Q: What does DFT (PBEsol) give for BaCaAu2Si2 in Pmm2, no. 25 (uniaxially strained by -4.5% along [001], zero transverse strain)?
A: The mean nearest-neighbour distance is 2.673 Å, the distance from calcium to the closest atom in its first coordination shell is 3.240 Å and the d_max from Ca to its first coordination shell is 3.355 Å.

Q: What does PBE+D3(BJ) give for SnO2 in P63mc, no. 186 (+4.5% (0001) biaxial strain, out-of-plane dimension fixed)?
A: The mean nearest-neighbour distance is 2.165 Å, the distance from tin to the closest atom in its first coordination shell is 2.162 Å and the d_max from Sn to its first coordination shell is 2.170 Å.

Q: What does DFT (r2SCAN) give for GePb2 in P-3m1?
A: The N(E) within ~0.2 eV of EF is 0.206 states/eV per atom.

Task: estimate the DFT (PBE) result for Mg2Ni4Ag6B in Fd-3m, no. 227.
Answer: E_form 0.02 eV per atom

Task: estimate the MACE-MPA-0 (machine-learned potential) result for SiGe in Ama2, no. 40 (uniaxially strained by +2% along [010], zero transverse strain).
Answer: energy difference ΔE with respect to the unstrained lattice 3.231 meV/atom and σ_uniaxial (tensile > 0) 2.364 GPa

Task: estimate the DFT (r2SCAN) result for Sn2GeSiO8 in Pmmm, no. 47.
Answer: volume 10.4 A^3/atom

Task: estimate the DFT (PBE) result for Tl2Na2PBr in P4mm, no. 99.
Answer: volume 30.3 A^3/atom

Q: What does DFT (PBE) give for Ti3C2Si MAX phase ((11-20) biaxial strain, ε = +1.5%)?
A: The strain perpendicular to the (11-20) plane is -0.742 %.

Task: estimate the DFT (PBE) result for GeSiO4 in P-3m1, no. 164 (remark: doubtful).
Answer: calculated direct band gap 3.656 eV

Q: What does SCAN give for CdZn3S2Se2 in P3m1, no. 156 (remark: doubtful: it includes the strain energy of another functional's geometry)?
A: The E_form is -0.82 eV per atom.

Task: estimate the DFT (PBEsol) result for TiCr3O6 in R3, no. 146.
Answer: N(E) within ~0.2 eV of EF 0.379 states/eV per atom, spin polarization around the Fermi energy -99.75 % and maximum spin magnetic moment on a single atom 2.164 Bohr magnetons

Q: What does WC give for BaPbTi2O6 in Amm2, no. 38 (+1.6% [001] uniaxial strain)?
A: The calculated direct band gap is 2.593 eV.

Task: estimate the RPBE result for Ni2HfTiO6 in R3, no. 146.
Answer: maximum spin magnetic moment on a single atom 1.576 Bohr magnetons

Q: What does AM05 give for NiIn2 in Fm-3m, no. 225?
A: The min. optical phonon freq. at Γ (imag. as negative) is 141.7 cm-1.

Task: estimate the PET-OMat-S (machine-learned potential) result for FeHf2NbO8 in Cmm2, no. 35.
Answer: incompressibility 195 GPa

Q: What does PBE+D3(BJ) give for CuAlAsCl in R3m, no. 160?
A: The volume is 17.3 A^3/atom.

Task: estimate the TPSS result for an isolated sheet of LuNbN2Br2 (fixed ScNbN2Br2 cell) (remark: doubtful).
Answer: VBM depth below vacuum 6.62 eV

Q: What does hybrid DFT (HSE06) give for cubic SrTiO3 in Pm-3m?
A: The calculated direct band gap is 3.562 eV.
Experimentally, it has a smallest direct gap of 3.77 eV (cubic perovskite, single crystal, 300 K, spectroscopic ellipsometry).

Task: estimate the DFT (PBEsol) result for Ni (alternating spin-up and spin-down (001) planes).
Answer: crystal density 9.450 g/cc and mean nearest-neighbour distance 2.442 Å
Measurements on Ni (cubic close-packed, Fm-3m) find a density of 8.902 g/cm³ (298 K).

Task: estimate the MACE-MPA-0 (machine-learned potential) result for K2OsCl4Br2 in Imm2, no. 44 (P = 1.5 GPa).
Answer: volume 27.2 A^3/atom

Q: What does DFT (PBE) give for Na2Sn2O5 in P4/mmm, no. 123?
A: The E_form is -1.45 eV per atom.

Q: What does DFT (PBEsol) give for MnFeNi6 in P4/mmm (-0.5% biaxial strain in the (001) plane)?
A: The volume is 10.7 A^3/atom.

Q: What does DFT-LDA give for SnSi2O6 in C2, no. 5?
A: The volume is 12.6 A^3/atom.

Q: What does PET-MAD-S 1.6 (machine-learned potential) give for Ba2ZrSnO6 in P4/mmm, no. 123?
A: The volume is 14.5 A^3/atom.

Task: estimate the DFT (r2SCAN) result for Ba2PbSnO6 in P4/mmm, no. 123.
Answer: crystal density 7.718 g/cc, mean nearest-neighbour distance 2.256 Å, cell length a 5.963 Å, c lattice constant 4.215 Å and average Pb-site bond length (6 nearest neighbors) 2.144 Å

Task: estimate the DFT-LDA result for Ba2YNbO6 in Fm-3m (-0.5% biaxial strain in the (111) plane).
Answer: calculated Eg 2.93 eV
In experiments on unstrained Ba2YNbO6 (Fm-3m), the band gap is 3.8 eV (powder, diffuse reflectance).

Task: estimate the DFT (r2SCAN) result for TiMoN2 in Pmm2, no. 25 ((100) biaxial strain, ε = +2%) (remark: doubtful).
Answer: N(E) within ~0.2 eV of EF 0.063 states/eV per atom

Task: estimate the GLLB-SC result for Mg2ZnO3 in P-3m1, no. 164 ((0001) biaxial strain, ε = +0.75%).
Answer: calculated Eg 5.56 eV

Task: estimate the DFT (PBEsol) result for ScTaO4 in P-4m2 (at 1.5 GPa).
Answer: calculated direct band gap 2.909 eV

Task: estimate the DFT (PBEsol) result for Ti3PtSi4 in Pm, no. 6 ((001) biaxial strain, ε = +0.8%).
Answer: cell length a 4.967 Å, length of lattice vector b 3.747 Å, c lattice constant 6.277 Å, crystal density 6.414 g/cc, mean nearest-neighbour distance 2.479 Å and distance from silicon to the closest atom in its first coordination shell 2.443 Å

Task: estimate the PET-OMat-S (machine-learned potential) result for zinc blende AlP in F-43m, no. 216 ((001) biaxial strain, ε = -2%).
Answer: energy difference ΔE with respect to the unstrained lattice 6.920 meV/atom and average in-plane stress (σxx + σyy)/2 (tensile > 0) -2.662 GPa

Task: estimate the GFN1-xTB (tight binding) result for BC8 Sn (-1% [001] uniaxial strain).
Answer: energy difference ΔE with respect to the unstrained lattice 0.259 meV/atom and σ_uniaxial (tensile > 0) -0.244 GPa